{"formula": "Sc2InAl3Cd3O12", "sg": "#8", "case": "in the Sc2InAl3Mg3O12 lattice", "xc": "GGA-PBEsol", "calculated band gap [eV]": 2.24}
{"formula": "YPtZn", "sg": "#107", "xc": "MS2", "calculated band gap [eV]": 0.00}
{"formula": "Al4AsSb3", "sg": "P-4m2", "case": "on the lattice of Ga4AsSb3", "xc": "GGA-PBE", "calculated band gap [eV]": 0.87}
{"formula": "Zn3S2Se", "sg": "#156", "xc": "HSE06@PBE", "calculated band gap [eV]": 2.56}
{"formula": "SnPbSi2P2As2", "sg": "Cm", "xc": "GGA-PBEsol", "calculated band gap [eV]": 0.00}
{"formula": "Nb2Se3", "sg": "#11", "case": "+2.4% uniaxial deformation along [100]", "xc": "GGA-PBE", "calculated band gap [eV]": 0.00, "measured": "unstrained Nb2Se3 (P21/m): band gap 0 eV (a metal, no gap)"}
{"formula": "MoGeSi", "sg": "#63", "case": "biaxially strained by +2% in the (010) plane, cell otherwise fixed", "xc": "r2SCAN+rVV10", "calculated band gap [eV]": 0.00}
{"formula": "ZrGeSi2O8", "sg": "#156", "case": "in the TiGeSi2O8 lattice", "xc": "GGA-PBEsol", "calculated band gap [eV]": 4.51}
{"formula": "MgS (magnesium sulfide)", "sg": "#186", "case": "under 4.5 GPa pressure", "xc": "GGA-PBEsol", "calculated band gap [eV]": 3.65}
{"formula": "Pb4SnSe5", "sg": "#139", "case": "(001) in-plane biaxial strain of -1.5%", "xc": "GGA-PBEsol", "calculated band gap [eV]": 0.00}
{"formula": "Cu2GaAlO4", "sg": "#164", "case": "(0001) in-plane biaxial strain of +1.2%", "xc": "PW91", "calculated band gap [eV]": 1.31, "measured": "unstrained CuAl0.5Ga0.5O2 (alloy, R-3m): band gap 2.84 eV (optical absorption)"}
{"formula": "TaTi2C3", "sg": "P-3m1", "xc": "GGA-PBEsol", "calculated band gap [eV]": 0.00}
{"formula": "CrFeIr4Ge2", "sg": "#166", "xc": "GGA-PBEsol", "calculated band gap [eV]": 0.00}
{"formula": "CdCu3O4", "sg": "P3m1", "xc": "GGA-PBE", "calculated band gap [eV]": 0.00}
{"formula": "W3MoO12", "sg": "#75", "case": "+1% uniaxial deformation along [001]", "xc": "PBE0@PBE", "calculated band gap [eV]": 3.02}
{"formula": "CdZnSe2", "sg": "#156", "xc": "r²SCAN", "calculated band gap [eV]": 1.28, "measured": "CdZnSe2 (alloy, F-43m): band gap 2.1 eV (experimental value quoted from Adachi's 2009 compilation)"}
{"formula": "Mg2ZnO3", "sg": "#164", "xc": "TASK", "calculated band gap [eV]": 4.79}
{"formula": "CuPt-ordered InGaSb2", "xc": "r2SCANh", "calculated band gap [eV]": 0.30, "measured": "Ga0.5In0.5Sb (alloy, F-43m): band gap 0.34 eV"}
{"formula": "KNbCl6 (potassium hexachloroniobate(V))", "sg": "#216", "xc": "PBE+D3(BJ)", "calculated band gap [eV]": 2.06}
{"formula": "In2GaP3", "sg": "Imm2", "case": "+3.38% shear strain between [010] and [100]", "xc": "HSE06@PBE", "calculated band gap [eV]": 1.58}
{"formula": "ZrTi3Nb2N6", "sg": "#123", "case": "+1.5% uniaxial deformation along [100]", "xc": "GGA-PBEsol", "calculated band gap [eV]": 0.00}
{"formula": "Cd2SeS", "sg": "#123", "xc": "DFT-LDA", "calculated band gap [eV]": 0.00}
{"formula": "NbWCr2N2", "sg": "#129", "case": "(100) in-plane biaxial strain of +1.5%", "xc": "DFT-LDA", "calculated band gap [eV]": 0.00}
{"formula": "CdGa2O4 (cadmium gallate)", "sg": "#82", "xc": "HSE06@PBE", "calculated band gap [eV]": 3.44, "measured": "CdGa2O4 (Fd-3m): band gap 3.5 eV (powder, diffuse reflectance)"}